DFT results

* gadolinium orthoferrite (FeGdO3): PBEsol+U (remark: of the electrons alone, at long wavelengths, on the crystal relaxed again in that, with a U of 3.5 eV on Fe) refractive index (RI) 2.60, optical birefringence 0.0681
* orthorhombic Ti4BaO9 (space group Pmmn): revPBE (remark: of the electrons alone, at long wavelengths) refractive index (RI) 2.37, optical birefringence 0.0596 [experiment: refractive index = 2.44 (orthorhombic, at 589 nm, greatest principal value)]
* chalcopyrite ZnSiP2 (space group I-42d): HSE06+D3 (remark: of the electrons alone, at long wavelengths) refractive index (RI) 2.97, optical birefringence 0.00534 [experiment: refractive index = 3.06 (at 900 nm, in the basal plane, 300 K), size of the birefringence = 0.007 (at 2066 nm, 300 K)]
* alpha-MoNa2O4: PBE0 (remark: of the electrons alone, at long wavelengths) refractive index (RI) 1.64, optical birefringence 0.000 [experiment: refractive index = 1.714]
* orthorhombic ZnGd2BaO5 (space group Pnma): DFT-PBE (remark: of the electrons alone, at long wavelengths) refractive index (RI) 2.19, optical birefringence 0.0325
* diopside (MgCaSi2O6): r2SCAN0 (remark: of the electrons alone, at long wavelengths) refractive index (RI) 1.64, optical birefringence 0.0308 [experiment: refractive index = 1.683 (diopside, single crystal, at 589 nm, mean of principal indices), size of the birefringence = 0.03 (diopside, at 589 nm)]
* scheelite-type MoBaO4 (space group I4_1/a): DFT-PBEsol (remark: of the electrons alone, at long wavelengths) refractive index (RI) 1.91, optical birefringence 0.00482
* triclinic ZnBaP2O7 (space group P-1): revPBE+D3 (remark: of the electrons alone, at long wavelengths) refractive index (RI) 1.74, optical birefringence 0.0477
* monoclinic LaPO4: hybrid DFT (HSE06) (remark: of the electrons alone, at long wavelengths) refractive index (RI) 1.78, optical birefringence 0.0589 [experiment: refractive index = 1.785 (monazite, at 589 nm, least principal value)]
* wurtzite ZnS: BLYP (remark: of the electrons alone, at long wavelengths) refractive index (RI) 2.43, optical birefringence 0.0216 [experiment: ZnS (phase not stated): refractive index = 2.3 (visible spectrum); ZnS (wurtzite, P63mc): size of the birefringence = 0.004 (single crystal, at 1400 nm)]
* cubic CdF2, on the r2SCAN structure: r2SCAN with independent particles and r2SCAN's gap, at long wavelengths refractive index (RI) 1.64, optical birefringence 0.000 [experiment: refractive index = 1.56 (C1 (fluorite), at 589 nm)]
* rock salt SrS (space group Fm-3m): DFT-PBE (remark: of the electrons alone, at long wavelengths) refractive index (RI) 2.15, optical birefringence 0.000 [experiment: refractive index = 2.107 (at 589 nm, 298 K)]
* triclinic Mo2K2O7 (space group P-1): RPBE (remark: it relaxed far from the starting structure; of the electrons alone, at long wavelengths) refractive index (RI) 1.68, optical birefringence 0.214
* wolframite-type MoMgO4: r2SCAN0 (remark: of the electrons alone, at long wavelengths) refractive index (RI) 2.01, optical birefringence 0.209 [experiment: MoMgO4 (C2/m): refractive index = 1.83 (powder, at 589 nm, middle principal value, grain immersion in white light)]
* orthorhombic CuGeO3, on the r2SCAN+U+rVV10 structure: r2SCAN+U+rVV10 with independent particles and r2SCAN+U+rVV10's gap, at 589 nm refractive index (RI) 2.07, optical birefringence 0.210
* Sr2YbNbO6 (space group P21/c): HSE06+D3 (remark: of the electrons alone, at long wavelengths) refractive index (RI) 2.02, optical birefringence 0.00829
* columbite Nb2MnO6: B3LYP (remark: of the electrons alone, at long wavelengths) refractive index (RI) 2.19, optical birefringence 0.119
* Sr2InNbO6 (space group P21/c): DFT (r2SCAN) (remark: of the electrons alone, at long wavelengths) refractive index (RI) 2.08, optical birefringence 0.00902
* orthorhombic CuGd2BaO5 (space group Pnma): HSEsol (remark: of the electrons alone, at long wavelengths) refractive index (RI) 2.10, optical birefringence 0.0633
* Li2SO4·H2O (space group P21): DFT (r2SCAN) (remark: of the electrons alone, at long wavelengths) refractive index (RI) 1.48, optical birefringence 0.0312 [experiment: refractive index = 1.4615 (monoclinic, at 589 nm, least principal value), size of the birefringence = 0.024 (single crystal, at 1064 nm)]
* monoclinic ZrCa3Si2O9 (space group P2_1/c): B3LYP (remark: of the electrons alone, at long wavelengths) refractive index (RI) 1.72, optical birefringence 0.0291 [experiment: refractive index = 1.658 (baghdadite, single crystal, at 589 nm, middle principal value, natural, about 11% Ti on Zr site)]
* wurtzite CdS (space group P63mc), on the r2SCAN+rVV10 structure: r2SCAN+rVV10 with independent particles and HSE06's gap, at long wavelengths refractive index (RI) 2.28, optical birefringence 0.00684 [experiment: refractive index = 2.44 (single crystal, at 633 nm, light polarisation listed as parallel, [100] acoustic wave), size of the birefringence = 0.018 (single crystal, at 650 nm)]
* ZnTe: BLYP (remark: of the electrons alone, at long wavelengths) refractive index (RI) 3.11, optical birefringence 0.000 [experiment: refractive index = 3.1 (single crystal, at 590 nm)]
* cubic KI (space group Fm-3m): r2SCAN+rVV10 (remark: of the electrons alone, at long wavelengths) refractive index (RI) 1.67, optical birefringence 0.000 [experiment: refractive index = 1.6664 (cubic, at 589 nm)]
* inverse spinel Fe2CuO4 (space group Imma), on the r2SCAN+rVV10 structure: hybrid DFT (HSE06) (remark: on the structure from r²SCAN+rVV10, of the electrons alone, at long wavelengths) refractive index (RI) 2.34, optical birefringence 0.160
* monoclinic Ga2SrO4 (space group P2_1/c): HSEsol (remark: of the electrons alone, at long wavelengths) refractive index (RI) 1.75, optical birefringence 0.0376
* beta-GaS (space group P6_3/mmc), on the r2SCAN+rVV10 structure: hybrid DFT (HSE06) (remark: on the structure from r²SCAN+rVV10, of the electrons alone, at long wavelengths) refractive index (RI) 2.39, optical birefringence 0.330 [experiment: refractive index = 2.715 (at 633 nm)]
* ZnO: DFT-PBEsol (remark: of the electrons alone, at long wavelengths) refractive index (RI) 2.31, optical birefringence 0.00939 [experiment: refractive index = 2.02 (average, white pigment), size of the birefringence = 0.016 (zincite, at 589 nm, uniaxial positive)]
* CoBr2 (space group P-3m1): HSE06+D3 (remark: D3 may have made this false; of the electrons alone, at long wavelengths) refractive index (RI) 2.04, optical birefringence 0.200
* γ-CuBr (space group F-43m), on the r2SCAN structure: hybrid DFT (HSE06) (remark: on the structure from r²SCAN, of the electrons alone, at long wavelengths) refractive index (RI) 2.06, optical birefringence 0.000 [experiment: refractive index = 2.12 (printed as n_e)]
* tetragonal CuGd2O4 (space group I4/mmm), on the r2SCAN structure: r2SCAN with independent particles and HSE06's gap, at 589 nm refractive index (RI) 2.41, optical birefringence 0.600
* bunsenite (NiO): revPBE (remark: of the electrons alone, at long wavelengths) refractive index (RI) 3.93, optical birefringence 0.000 [experiment: refractive index = 2.33 (298 K, in the visible), size of the birefringence = 0.003 (at 590 nm, thin layer, single antiferromagnetic domain below Néel temperature, optic axis [111], approximate)]